DFT results

Calculations on Zr6N5 (No. 12) (spin-orbit: if heavy) with linear response in r2SCAN yield an EPC constant λ of 0.62.

With linear response in r2SCAN, we obtain for ZrNbN (P4/mmm) (spin-orbit: if heavy) an EPC constant λ of 0.75.

In the lab, Rh3LaB2 (P6/mmm) shows an electron–phonon coupling constant of 0.43 (hexagonal kagome-layered structure, by McMillan's formula, heat capacity with McMillan formula). Calculations on Rh3LaB2 (No. 191) (spin-orbit: if heavy) with linear response in r2SCAN yield an EPC constant λ of 0.83.

Calculations on InCu2Er2 (No. 127) with linear response in r2SCAN yield an EPC constant λ of 0.56.

With linear response in r2SCAN, we obtain for Pb2Tm5Ge2 (No. 64) an EPC constant λ of 0.33.

With linear response in PBEsol, we obtain for Ru3Ti3AsP2 (No. 143) an EPC constant λ of 1.64.

Calculations on tetragonal Mo5Si3 (I4/mcm) with linear response in PBEsol yield an EPC constant λ of 0.50.

With linear response in r2SCAN, we obtain for In3Se4 (Fd-3m) (spin-orbit: if heavy) an EPC constant λ of 0.95.

With linear response in r2SCAN, we obtain for Ti8C5 (No. 166) an EPC constant λ of 0.18.

Calculations on PdLiGe (No. 194) (spin-orbit: if heavy) with linear response in r2SCAN yield an EPC constant λ of 1.01.

Experimentally, ZrN (Fm-3m) has an electron–phonon coupling constant of 0.67. With linear response in r2SCAN, we obtain for B1 ZrN (spin-orbit: if heavy) an EPC constant λ of 0.84.

Calculations on Ti8C3N4 (No. 12) with linear response in r2SCAN yield an EPC constant λ of 0.28.

Experiment gives LaSn3 (Pm-3m) an electron–phonon coupling constant of 0.8 (by McMillan's formula, experimental value quoted from Toxen et al.). With linear response in r2SCAN, we obtain for L12 LaSn3 (Pm-3m) an EPC constant λ of 1.11.

Calculations on Ca2Mg3In (R-3m) with linear response in r2SCAN yield an EPC constant λ of 0.31.

With linear response in r2SCAN, we obtain for BaPr2Se3 (P-3m1) an EPC constant λ of 0.44.

Calculations on Ag2Pd6P (No. 225) with linear response in r2SCAN yield an EPC constant λ of 0.25.

With linear response in r2SCAN, we obtain for trigonal BaSi2 (P-3m1) (spin-orbit: if heavy) an EPC constant λ of 0.35.

With linear response in PBEsol, we obtain for NbBeTe (No. 63) an EPC constant λ of 0.93.

With linear response in r2SCAN, we obtain for ScTi4C5 (I4/m) (spin-orbit: if heavy) an EPC constant λ of 0.28.

With linear response in r2SCAN, we obtain for ZnNi3N (No. 63) an EPC constant λ of 0.24.

Calculations on V3Nb2Ge (No. 194) with linear response in r2SCAN yield an EPC constant λ of 0.97.

Calculations on PS2 (No. 164) (spin-orbit: if heavy) with linear response in r2SCAN yield an EPC constant λ of 0.93.

With linear response in r2SCAN, we obtain for ReW (No. 131) an EPC constant λ of 1.60.

Calculations on Zr3GeN2 (P63/mmc) with linear response in r2SCAN yield an EPC constant λ of 0.57.

Calculations on LiB (No. 166) (spin-orbit: if heavy) with linear response in r2SCAN yield an EPC constant λ of 0.73.

Calculations on Mo5Nb6Hf (No. 156) with linear response in r2SCAN yield an EPC constant λ of 0.68.

With linear response in r2SCAN, we obtain for Al5Nb (No. 182) an EPC constant λ of 0.98.

With linear response in r2SCAN, we obtain for Tc2TiSi (No. 225) (spin-orbit: if heavy) an EPC constant λ of 0.69.

Calculations on MgLi3Si4 (No. 5) with linear response in r2SCAN yield an EPC constant λ of 0.66.

Calculations on NiTc9 (No. 11) with linear response in PBEsol yield an EPC constant λ of 0.65.

With linear response in r2SCAN, we obtain for RuV11Si4 (No. 121) (spin-orbit: if heavy) an EPC constant λ of 0.87.

With linear response in r2SCAN, we obtain for LaSr3Si8 (No. 115) (spin-orbit: if heavy) an EPC constant λ of 0.41.